{"formula": "NaSr4B3N6", "sg": "Im-3m", "xc": "HSE06", "atomic volume [Å^3/atom]": 15, "experiment": "volume 15.48 Å³/atom (diffraction)"}